{"formula": "B2 FeRh", "sg": "Pm-3m", "xc": "DFT (PBEsol)", "atomic volume [Å3/atom]": 13.2, "measured": "volume = 13.41 Å³/atom (diffraction)"}
{"formula": "Ni4MgS6", "sg": "#148", "xc": "DFT (PBEsol)", "E_f [eV/atom]": -0.50}